DFT results

Task: estimate the MACE-MPA-0 (machine-learned potential) result for La₄O₃Se₃ (P2/m).
Answer: softest optical mode frequency at q = 0 (negative if unstable) -130.3 1/cm

Q: What does GFN1-xTB (tight binding) give for Ga₂PAs (C2)?
A: The cell volume per atom is 23.2 Å³ per atom.

Task: estimate the PBEsol result for Ge₃TiO₈ (C2/m).
Answer: static dielectric constant κ 24.9

Q: What does r2SCAN give for Zn₅S₃Se₂ (Cm)?
A: The lattice constant a is 12.89 Å, the cell length b is 3.889 Å, the cell length c is 9.525 Å, the calculated density is 4.646 g/cc, the average nearest-neighbour interatomic distance is 2.356 Å and the angle between the a and c axes of the conventional cell is 119.5 deg.

Q: What does PET-OMAD-S (machine-learned potential) give for SiGe₇ (P3m1) (-4.5% uniaxial strain along [0001])?
A: The cell volume per atom is 21.8 Å³ per atom.

Task: estimate the PBEsol result for LiNbO3-type MgSiO₃ (-1.6% uniaxial strain along [1-100]) (remark: without LO-TO splitting).
Answer: highest optical phonon frequency at Γ 840 1/cm
In experiments on unstrained MgSiO3 (R-3), the highest zone-centre phonon is 802 cm⁻¹ (powder, 293 K, Raman spectroscopy).

Q: What does PET-MAD-S 1.6 (machine-learned potential) give for CsCl-type MgAu (at 10 GPa)?
A: The cell volume per atom is 15.9 Å³ per atom.
Measurements on MgAu (Pm-3m) at ambient pressure find a volume of 17.31 Å³/atom (diffraction).

Task: estimate the PET-OMAD-S (machine-learned potential) result for Ni₃Sb (P6₃/mmc) (+1.5% biaxial strain in the (0001) plane) (remark: without LO-TO splitting).
Answer: highest optical phonon frequency at Γ 270 1/cm

Task: estimate the PBE+U result for AgFeGeO4 (P6222).
Answer: magnetic moment 0.24 μ_B/atom

Task: estimate the r2SCAN result for HfTiO₄ (Pmn2₁) (at 5 GPa).
Answer: directionally averaged hole effective mass (harmonic mean) 1.954 m_0

Task: estimate the PBE result for Mn₈RuZn₇Bi₈ (Fm3̄m).
Answer: cell volume per atom 20.1 Å³ per atom

Q: What does vdW-DF-C09 give for Nb2AsP (Imm2) (+1.6% biaxial strain in the (001) plane)?
A: The E_strained − E_unstrained is 8.880 meV/atom and the half-trace of the in-plane stress tensor (compression negative) is 5.275 GPa.

Task: estimate the RPBE result for an isolated sheet of CoVS₂Br₂ (+2.25% biaxial strain in its plane).
Answer: largest local magnetic moment (spin contribution) 1.642 Bohr magnetons

Task: estimate the PBEsol result for Heusler Ni₂MnSn.
Answer: magnetic moment 0.99 μ_B/atom
Experiment gives Ni2MnSn (Fm-3m) a saturation moment per atom of 1 μB (L2_1 Heusler, 3 K, SQUID M(H) extrapolated from 7 T).

Task: estimate the BLYP result for an isolated sheet of BiSb₃Te₆.
Answer: ionisation energy 4.70 eV

Task: estimate the LDA result for CdCl2-type NiCl₂ (R3̄m) (-4.5% biaxial strain in the (0001) plane).
Answer: largest local magnetic moment (spin contribution) 1.370 Bohr magnetons, E_strained − E_unstrained 35.44 meV/atom and half-trace of the in-plane stress tensor (compression negative) -7.130 GPa
Experimentally, unstrained NiCl2 (R-3m) has an ordered moment of 2.11 μB (for Ni).

Task: estimate the PET-OMat-S (machine-learned potential) result for TiAgPt₂ (P4/mmm).
Answer: elastic stiffness constant C44 55.67 GPa, Poisson's ratio (Voigt–Reuss–Hill average) 0.371, polycrystalline longitudinal sound velocity 4.103 km/s, polycrystalline transverse sound velocity 1.856 km/s and elastic Debye temperature θ_D 247.6 K

Q: What does r2SCAN+rVV10 give for Mg₄SeTe₃ (P3m1) (+0.75% biaxial strain in the (0001) plane)?
A: The calculated band gap is 2.51 eV.

Task: estimate the MACE-MPA-0 (machine-learned potential) result for Ni₂SiO₄ (Fd3̄m) (+2.4% biaxial strain in the (111) plane, other dimensions held).
Answer: E_strained − E_unstrained 17.65 meV/atom and half-trace of the in-plane stress tensor (compression negative) 11.34 GPa

Q: What does PW91 give for an isolated sheet of CrCl₃ (on the lattice of CrBr3)?
A: The magnetic moment is 0.75 μ_B/atom.

Task: estimate the rSCAN result for Hf4TiC2N3 (R3m) (remark: doubtful: it includes the strain energy of another functional's geometry).
Answer: enthalpy of formation -1.69 eV per atom

Q: What does HSE06 give for Ge2SbInSe5 (P3m1)?
A: The calculated minimum direct band gap is 0.171 eV.

Task: estimate the PBE result for YLaSi₂O₇ (C2) (on the lattice of YLuSi2O7).
Answer: CBM effective mass 0.62 m_0

Q: What does PBEsol give for SnGe₄Se₅ (Cm) (-3% biaxial strain in the (001) plane)?
A: The cell volume per atom is 22.3 Å³ per atom.

Q: What does rev-vdW-DF2 give for ZrTaTe₄ (P3̄m1) (+1.5% uniaxial strain along [11-20], other dimensions held)?
A: The N(E) within ~0.2 eV of E_F is 0.573 states/eV per atom.

Q: What does PBE give for SrCaTa2O6 (I-42m)?
A: The enthalpy of formation is -2.84 eV per atom.

Task: estimate the PBE+D3 result for Ga₃P₂Sb (I4̄m2).
Answer: elastic stiffness constant C33 100.5 GPa, elastic stiffness constant C44 48.28 GPa, Poisson's ratio (Voigt–Reuss–Hill average) 0.243, Vickers hardness predicted by an empirical model 5.988 GPa, polycrystalline longitudinal sound velocity 5.032 km/s and polycrystalline transverse sound velocity 2.931 km/s

Q: What does LDA give for InScO₃ (P3m1) (+2.4% biaxial strain in the (11-20) plane, other dimensions held)?
A: The calculated minimum direct band gap is 1.843 eV.

Task: estimate the HSE06@PBE result for RbLiTa₂O₆ (Cmmm) (on the lattice of KLiTa2O6).
Answer: calculated band gap 4.01 eV

Q: What does HSE06@PBE give for Ge₃Si₃N₈ (R3) (on the lattice of Zr3Si3N8)?
A: The calculated minimum direct band gap is 1.856 eV.

Task: estimate the r2SCAN+rVV10 result for Pd3Pb2Se2 (R-3m).
Answer: N(E) within ~0.2 eV of E_F 0.366 states/eV per atom

Q: What does PBE give for Na3PtO2 (P42/mnm)?
A: The calculated density is 4.762 g/cc, the average nearest-neighbour interatomic distance is 2.175 Å, the lattice constant a is 5.738 Å, the cell length c is 6.270 Å and the mean radius of the first coordination shell around the sodium site is 2.478 Å.